Calculated properties

Task: estimate the DFT-PBE result for Sr3GeSe in P3m1, No. 156 (remark: doubtful: the gap is so narrow that the bands may be inverted).
Answer: harmonic mean of the directional hole effective masses 0.549 mₑ

Task: estimate the MACE-MPA-0 (machine-learned potential) result for Li2Fe2PAs in P4mm (+2% biaxial strain in the (110) plane).
Answer: strain energy per atom 4.819 meV atom⁻¹ and ⟨σ_∥⟩ (tension positive) 2.559 GPa

Q: What does DFT-r2SCAN give for Ba2SnTiO6 in P4/mmm, No. 123 (at 4 GPa)?
A: The volume strain ε_V is -2.222 %.

In the lab, CoTi (Pm-3m) shows a band gap of 0 eV (a metal, no gap).
Q: What does PW91 give for B2 CoTi in Pm-3m?
A: The theoretical E_g is 0.00 eV.

Q: What does DFT-PBEsol give for ScTaC2 in R-3m, No. 166?
A: The N(E) within ~0.2 eV of E_F is 0.147 states/eV per atom, the G_H is 183.1 GPa, the Young's modulus (Voigt–Reuss–Hill average) is 440.8 GPa, the C11 is 499.3 GPa, the C12 is 121.8 GPa and the C13 is 133.1 GPa.

Task: estimate the PET-OMat-S (machine-learned potential) result for Pd2AgLi in Fm-3m, No. 225.
Answer: atomic volume 15.5 Å^3/atom

Task: estimate the r2SCAN+rVV10 result for PbSiGe2 in R3m.
Answer: theoretical E_g 0.00 eV

Task: estimate the DFT-PBE result for BaPbAsBr in Pmm2, No. 25 (remark: without LO-TO splitting).
Answer: highest optical phonon frequency at Γ 166 1/cm

Task: estimate the DFT-PBEsol result for In3Ga3NAs5 in Pm, No. 6 (ε_[001] = -0.8%, uniaxial).
Answer: atomic volume 22.9 Å^3/atom

Task: estimate the DFT-PBE result for Pb2ZrTiO6 in I4mm, No. 107 (ε_[001] = +1.5%, uniaxial).
Answer: theoretical minimum direct band gap 2.831 eV

Q: What does DFT (LDA) give for W3MoO12 in P4/mmm (+2% biaxial strain in the (110) plane, other dimensions held) (remark: doubtful: the gap is so narrow that the bands may be crossed or inverted)?
A: The theoretical E_g is 0.13 eV.

As measured, BiI (C2/m) has a volume of 39.78 Å³/atom (diffraction).
Q: What does PBE+D3(BJ) give for beta-BiI in C2/m (started as C2/m (form 1))?
A: The atomic volume is 39.4 Å^3/atom.

Q: What does DFT-r2SCAN give for WSSe in P-6m2 (P-6m2 order with 7% unlike pairs) (remark: doubtful: it includes the strain energy of another functional's geometry)?
A: The relative energy vs. the P-6m2 ordering with 0% heteroatomic pairs is -1.371 meV atom⁻¹.

Task: estimate the DFT-PBE result for YSc2Al2N5 in R3m, No. 160 (at 3 GPa).
Answer: atomic volume 10.8 Å^3/atom

Q: What does HSE06@PBE give for Zn5S2SeTe2 in F222?
A: The theoretical E_g is 1.73 eV.

Task: estimate the DFT-PBEsol result for GaBP2 in P3m1, No. 156 (+1.6% isotropic strain within the (0001) plane).
Answer: atomic volume 16.0 Å^3/atom